DFT results

HSE06+D3 gives a sheet of indium monosulfide (InS) in R-3m (4 monolayers) a calculated smallest direct gap of 1.952 eV. When bulk InS (orthorhombic, Pnnm) is measured, the smallest direct gap is 2.58 eV (single crystal, 10 K, optical absorption).
hybrid DFT (HSE06) predicts that a LiMgInO3(0 1 0) slab in Imm2 (10.7 Å thick film) has a surface energy of 0.91 J/m2.
DFT (PBEsol) predicts that the Au_Mg^× defect in MgAu3Cu in C2/c (supercell size: 30 atoms) has a density of states within about 0.4 eV of the Fermi level of 0.293 states/eV per atom.
rev-vdW-DF2 gives ordered HfS0.2Se1.8 in Cm (remark: doubtful) a mean electron mass of 0.44 m_e.
DFT (PBEsol) predicts that CaV2O5 in P21/m (remark: doubtful: it relaxed to a cell whose proportions differ from the given one's by over 8%) has a calculated widest gap near the Fermi level of 2.466 eV and a calculated gap between filled and empty levels of 0.433 eV.
DFT (r2SCAN) gives a Fe8Sn(0 0 1) slab in I4/mmm (7.1 Å thick film) a work function of 4.72 eV.
DFT (r2SCAN) gives the V_Cu^× defect in CaAuCu4 in F-43m (supercell size: 24 atoms) a mean outward shift of the defect site's first shell of neighbours of 0.033 Å and a largest shift of a host atom of 0.123 Å.
DFT (r2SCAN) gives the (100) surface of Hg2ZnS3 in Cmc21 (12.1 Å film) an electron affinity of 4.61 eV.
DFT (PBEsol) predicts that a neutral Ga-on-In antisite (site 1 of 3) in In3Ga4AlP8 in Pm (32-atom cell) has a calculated widest gap near the Fermi level of 0.991 eV and a calculated gap between filled and empty levels of 0.991 eV.
EAM (force field) predicts that Fe4NiPt5Cu2 in I4/mmm has a bulk modulus of 183 GPa.
rev-vdW-DF2 predicts that an YAl(0 0 1) slab in Cmcm (11.0 Å thick film) (remark: doubtful: it includes the strain energy of another functional's geometry) has a surface energy of 1.26 J/m2.
hybrid DFT (HSE06) gives Cl substituting for S (site 1 of 3) in Ti4PdS8 in C2/m (1 in 16) a density of states within about 0.4 eV of the Fermi level of 0.278 states/eV per atom.
DFT (r2SCAN) gives a neutral Rh vacancy (next to 6 Ga and 3 Mg) in MgRhGa in P31m (27-atom cell) a density of states within about 0.4 eV of the Fermi level of 0.366 states/eV per atom.
DFT (PBEsol) gives ZnCdHgO3 in C2/m an energy of formation of -0.90 eV/atom.
DFT (r2SCAN) gives the Al_Rh^× defect (site 4 of 5) in Rh14CuAl in P4/mmm (32-site supercell, all Δμ = 0 relative to the elemental phases) a defect formation energy of -2.17 eV.
DFT (r2SCAN) gives a neutral Ga vacancy (site 2 of 5) in Ga5NPAs3 in Cm (30-atom cell, from the pure elements) a defect formation energy of 3.85 eV.